[DFT (PBEsol)] orthorhombic ordered InTe₀.₅S₀.₅ (space group Ima2, #46): lattice constant a = 6.746 Å, lattice constant b = 8.123 Å, lattice constant c = 8.098 Å, density = 5.827 g/cm³, mean distance to the nearest neighbour = 2.796 Å
[DFT (PBE)] Ag8SnSe6 (space group Pmn21): lattice constant a = 8.100 Å, lattice constant b = 7.929 Å, lattice constant c = 11.23 Å, density = 6.699 g/cm³, mean distance to the nearest neighbour = 2.606 Å, shortest distance from Ag to its first shell of neighbours = 2.559 Å [lab value: a = 7.917, b = 7.822, c = 11.045 Å (on the paper's own axes), density 7.12 g/cm³ (theoretical density from X-ray cell)]
[DFT (r2SCAN)] ZrTiSiGe (space group Pmmm), +3% uniaxial strain along [001]: lattice constant a = 3.745 Å, lattice constant b = 3.804 Å, lattice constant c = 4.889 Å, density = 5.717 g/cm³, mean distance to the nearest neighbour = 2.669 Å, shortest distance from Ti to its first shell of neighbours = 2.669 Å
[DFT (r2SCAN)] LuAlHfO5 (space group Amm2), at 6 GPa: lattice constant a = 10.30 Å, lattice constant b = 3.807 Å, lattice constant c = 10.23 Å, density = 7.620 g/cm³, mean distance to the nearest neighbour = 1.958 Å
[PBE+U] orthorhombic Na₂La₂Cr₃O₁₀ (space group Immm, #71): lattice constant a = 3.794 Å, lattice constant b = 3.857 Å, lattice constant c = 28.07 Å
[DFT (PBE)] orthorhombic SnGe₂ (space group Pnnm, #58): lattice constant a = 6.404 Å, lattice constant b = 7.246 Å, lattice constant c = 3.138 Å, density = 6.020 g/cm³, mean distance to the nearest neighbour = 2.648 Å
[DFT (r2SCAN)] monoclinic HfZr₂N₃ (space group C2/m, #12), under uniaxial strain of -2% in the [001] direction: lattice constant a = 14.09 Å, lattice constant b = 3.249 Å, lattice constant c = 6.334 Å, density = 9.472 g/cm³, mean distance to the nearest neighbour = 2.249 Å, shortest distance from Zr to its first shell of neighbours = 2.255 Å
[DFT (PBE)] rhombohedral Fe₃GaBi (space group R3̄m, #166), (0001) biaxial strain, ε = -0.8%: lattice constant a = 5.321 Å, lattice constant c = 18.70 Å, density = 9.695 g/cm³, mean distance to the nearest neighbour = 2.571 Å, shortest distance from Bi to its first shell of neighbours = 2.699 Å, longest distance from Bi to its first shell of neighbours = 3.500 Å
[DFT (PBEsol)] tetragonal ordered Sc₀.₅Ga₀.₅N (space group P4/mmm, #123): lattice constant a = 3.086 Å, lattice constant c = 4.398 Å, density = 5.659 g/cm³, mean distance to the nearest neighbour = 2.182 Å
[PBE+U] monoclinic Na₈Fe₅O₁₀ (space group Cm, #8): lattice constant a = 8.443 Å, lattice constant b = 14.37 Å, lattice constant c = 5.821 Å, β of the conventional cell = 111.4 °
[DFT (PBEsol)] B-Nb₂O₅, under uniaxial strain of -1.5% in the [100] direction: lattice constant a = 12.60 Å, lattice constant b = 4.912 Å, lattice constant c = 5.571 Å, density = 5.285 g/cm³, mean distance to the nearest neighbour = 1.859 Å, shortest distance from O to its first shell of neighbours = 1.803 Å [lab value: Nb2O5 (C2/c): a = 12.73 Å (crystal structure determination, on the paper's own axes); unstrained Nb2O5 (B, C2/c): density 5.29 g/cm³ (X-ray)]
[DFT (PBE)] rhombohedral Mg₂Sn₂As₃ (space group R3m, #160), (101̄0) biaxial strain, ε = -2%: lattice constant a = 4.081 Å, lattice constant c = 34.66 Å, density = 5.183 g/cm³, mean distance to the nearest neighbour = 2.730 Å, shortest distance from Mg to its first shell of neighbours = 2.636 Å, longest distance from Mg to its first shell of neighbours = 2.944 Å
[PBE+U] K2CaCo2F8 (space group R-3m): lattice constant a = 6.153 Å, lattice constant c = 20.45 Å
[DFT (r2SCAN)] AuCuSn2 (space group R3), +2% biaxial strain in the (0001) plane: lattice constant a = 7.549 Å, lattice constant c = 15.65 Å, density = 9.634 g/cm³, mean distance to the nearest neighbour = 2.651 Å, shortest distance from Cu to its first shell of neighbours = 2.464 Å, longest distance from Cu to its first shell of neighbours = 2.928 Å
[DFT (PBEsol)] alpha-Ga₂O₃ (space group R3̄c, #167), under uniaxial strain of -1% in the [0001] direction: lattice constant a = 5.018 Å, lattice constant c = 13.32 Å, density = 6.428 g/cm³, mean distance to the nearest neighbour = 1.930 Å, shortest distance from Ga to its first shell of neighbours = 1.930 Å, longest distance from Ga to its first shell of neighbours = 2.078 Å [lab value: unstrained Ga2O3 (corundum type, R-3c): a = 4.98, c = 13.49 Å; unstrained Ga2O3 (α, R-3c): density 6.46 g/cm³]
[PBE+D3(BJ)] PtSSe (space group C2/m), +4.5% biaxial strain in the (010) plane: lattice constant a = 12.05 Å, lattice constant b = 3.593 Å, lattice constant c = 6.630 Å, density = 8.421 g/cm³, mean distance to the nearest neighbour = 2.450 Å, shortest distance from S to its first shell of neighbours = 2.410 Å
[PBE+D3(BJ)] 1T-IrTe₂: lattice constant a = 3.939 Å, lattice constant c = 5.290 Å, density = 10.46 g/cm³, mean distance to the nearest neighbour = 2.657 Å [lab value: a = 3.932, c = 5.397 Å (trigonal 1T (CdI2-type), single crystal, 300 K, powder XRD), density 10.3 g/cm³ (X-ray density)]
[PBE+D3(BJ)] monoclinic Mo₂Re₂S₅Se₃ (space group Pm, #6): lattice constant a = 5.492 Å, lattice constant b = 3.151 Å, lattice constant c = 12.37 Å, density = 7.461 g/cm³, mean distance to the nearest neighbour = 2.422 Å, β of the conventional cell = 90.30 °
[DFT (PBEsol)] O3-NaCoO₂: lattice constant a = 2.890 Å, lattice constant c = 15.38 Å, density = 5.100 g/cm³, mean distance to the nearest neighbour = 2.023 Å, shortest distance from Na to its first shell of neighbours = 2.314 Å, longest distance from Na to its first shell of neighbours = 2.314 Å [lab value: a = 2.88, c = 15.58 Å (rhombohedral, ABCABC oxygen packing, powder)]
[DFT (PBE)] ZrWGa6 (space group C2/m), +2% biaxial strain in the (010) plane: lattice constant a = 9.835 Å, lattice constant b = 3.806 Å, lattice constant c = 7.835 Å, density = 8.546 g/cm³, mean distance to the nearest neighbour = 2.711 Å, shortest distance from W to its first shell of neighbours = 2.681 Å
[DFT (PBE)] β-Ge₃N₄, (0001) biaxial strain, ε = +2%: lattice constant a = 8.320 Å, lattice constant c = 3.098 Å, density = 4.899 g/cm³, mean distance to the nearest neighbour = 1.874 Å, shortest distance from Ge to its first shell of neighbours = 1.872 Å, longest distance from Ge to its first shell of neighbours = 1.897 Å [lab value: unstrained Ge3N4 (phase not stated): density 5.25 g/cm³ (300 K); unstrained Ge3N4 (β, P63/m): a = 8.032, c = 3.078 Å]
[DFT (PBEsol)] FeCoNi2 (space group Pmm2), +2.4% biaxial strain in the (010) plane: lattice constant a = 3.557 Å, lattice constant b = 3.408 Å, lattice constant c = 10.67 Å, density = 8.940 g/cm³, mean distance to the nearest neighbour = 2.453 Å, shortest distance from Co to its first shell of neighbours = 2.445 Å
[DFT (PBE)] trigonal Ta₂HfNbCo₆Ga₂ (space group P3m1, #156): lattice constant a = 4.939 Å, lattice constant c = 7.708 Å, density = 11.49 g/cm³, mean distance to the nearest neighbour = 2.518 Å
[DFT (PBEsol)] rhombohedral KLiO₈I₂ (space group R3̄m, #166), at a pressure of 5 GPa: lattice constant a = 5.524 Å, lattice constant c = 18.69 Å, density = 4.315 g/cm³, mean distance to the nearest neighbour = 1.880 Å, shortest distance from Li to its first shell of neighbours = 2.252 Å, longest distance from Li to its first shell of neighbours = 2.252 Å